First-principles data

When BST 50/50 (BaSrTi2O6) (No. 160) is calculated with r²SCAN, the cell volume per atom is 12.5 A^3/atom.
When Sc4O3Se2S (No. 5) is calculated with MACE-MPA-0 (machine-learned potential), the cell volume per atom is 17.0 A^3/atom.
We ran DFT-LDA on CdZnTe2 (No. 160) and found that its cell volume per atom is 30.7 A^3/atom.
When antifluorite disodium oxide is calculated with DFT-LDA, the cell volume per atom is 13.3 A^3/atom. As measured, it has a volume of 14.25 Å³/atom (diffraction).
We ran PET-OMAD-S (machine-learned potential) on Al4As3P (P-43m) and found that its cell volume per atom is 22.2 A^3/atom.
When rutile hafnium dioxide is calculated with GGA-PBE, the cell volume per atom is 12.7 A^3/atom. Experimentally, HfO2 (P21/c) has a volume of 11.53 Å³/atom (diffraction).
When titanium (Ti) (No. 225) is calculated with CHGNet 0.3.0 (machine-learned potential), the cell volume per atom is 17.4 A^3/atom. Experiment gives Ti (P63/mmc) a volume of 17.66 Å³/atom (diffraction).
When Ti5NbN6 (No. 12) is calculated with MACE-MPA-0 (machine-learned potential), the cell volume per atom is 9.8 A^3/atom.
When rhombohedral indium zinc sulfide (No. 160) is calculated with DFT-LDA, the cell volume per atom is 22.0 A^3/atom. When ZnIn2S4 (R3m) is measured, the volume is 22.65 Å³/atom (diffraction).
We ran PET-MAD-S 1.6 (machine-learned potential) on ZrTiN2 (No. 166) and found that its cell volume per atom is 10.8 A^3/atom.
We ran PET-MAD-S 1.6 (machine-learned potential) on Ge3Sn3P2N6 (No. 174) and found that its cell volume per atom is 17.3 A^3/atom.
When SnSi2O6 (No. 5) is calculated with GGA-PBEsol, the cell volume per atom is 14.1 A^3/atom.
We ran GGA-PBEsol on CuPt-ordered Ga2PAs and found that its cell volume per atom is 21.3 A^3/atom.
We ran GGA-PBE on zinc-blende SiGe and found that its cell volume per atom is 22.1 A^3/atom.
We ran GGA-PBE on LiCo6P4 (P-6m2) and found that its cell volume per atom is 11.2 A^3/atom.
We ran rev-vdW-DF2 on delta-gallium(II) selenide (No. 186) and found that its cell volume per atom is 25.0 A^3/atom. In the lab, GaSe (P63mc) shows a volume of 24.41 Å³/atom (diffraction).
We ran GGA-PBE on TlInF6 (R-3) and found that its cell volume per atom is 16.8 A^3/atom.
We ran revPBE on InSn3 (I4/mmm) and found that its cell volume per atom is 29.2 A^3/atom.
We ran r²SCAN on TiSnSi2O8 (No. 156) and found that its cell volume per atom is 21.4 A^3/atom.
When η-AuSn4 (No. 68) is calculated with SevenNet-l3i5 (machine-learned potential), the cell volume per atom is 26.3 A^3/atom. Measurements on AuSn4 (Aea2) find a volume of 24.84 Å³/atom (diffraction).
We ran PET-OMat-S (machine-learned potential) on Nb2WMo2 (No. 42) and found that its cell volume per atom is 16.8 A^3/atom.
When BaAg2GeSe4 (No. 23) is calculated with GGA-PBEsol, the cell volume per atom is 25.9 A^3/atom. Experiment gives it a volume of 26.44 Å³/atom (diffraction).
We ran PET-MAD-S 1.6 (machine-learned potential) on cubic mercuric telluride (No. 216) and found that its cell volume per atom is 35.6 A^3/atom. In experiments on it, the volume is 34.01 Å³/atom (diffraction).
When InAl3As4 (No. 121) is calculated with GGA-PBEsol, the cell volume per atom is 24.0 A^3/atom.
We ran MACE-MPA-0 (machine-learned potential) on RuO2 (P42/mnm) and found that its cell volume per atom is 11.0 A^3/atom. When RuO2 (P42/mnm) is measured, the volume is 10.46 Å³/atom (diffraction).
We ran PET-OMAD-S (machine-learned potential) on Ta4AsP3 (C2) and found that its cell volume per atom is 15.9 A^3/atom.
When GaInO3 (No. 161) is calculated with GGA-PBEsol, the cell volume per atom is 11.1 A^3/atom. In the lab, GaInO3 (P63/mmc) shows a volume of 11.42 Å³/atom (diffraction).
When MgZnF4 (No. 65) is calculated with SevenNet-0 (machine-learned potential), the cell volume per atom is 11.8 A^3/atom.
We ran MACE-MPA-0 (machine-learned potential) on Ta2V2CN3 (No. 42) and found that its cell volume per atom is 10.1 A^3/atom.
When zinc-blende boron antimonide is calculated with r²SCAN+D3(BJ), the cell volume per atom is 17.9 A^3/atom.
We ran GGA-PBE on AuAg (R-3m) and found that its cell volume per atom is 17.8 A^3/atom.
When hcp Mg (P63/mmc) is calculated with EAM (force field), the cell volume per atom is 22.8 A^3/atom. In the lab, it shows a volume of 23.79 Å³/atom (diffraction).